Simulation summary

[r2SCAN+D3(BJ)] Bi2Ca2Se5 (P-3m1, no. 164), Mg substituting for Ca, 1/8 substitution: calculated width of the largest electronic gap close to EF = 1.225 eV, calculated occupied-unoccupied gap = 1.225 eV
[HSE12] LuNbO8Si2 (I-4, no. 82), neutral vacant Lu site, 60 atoms/cell: calculated width of the largest electronic gap close to EF = 2.679 eV, calculated occupied-unoccupied gap = 0.311 eV, total magnetization of the cell = 3 Bohr magnetons, maximum atom-resolved spin moment = 0.391 Bohr magnetons
[hybrid DFT (HSE06)] NaCdVO4 (Cmcm), S substituting for O (2-fold site), 1 in 16: calculated width of the largest electronic gap close to EF = 4.146 eV, calculated occupied-unoccupied gap = 4.146 eV
[DFT (PBEsol)] BaS2 (barium disulfide) (C2/c, no. 15), Se substituting for S, 1/16 substitution: calculated width of the largest electronic gap close to EF = 1.319 eV, calculated occupied-unoccupied gap = 1.319 eV; vs experiment: BaS2 (C2/c): band gap 2.7 eV (film, 295 K, optical transmission)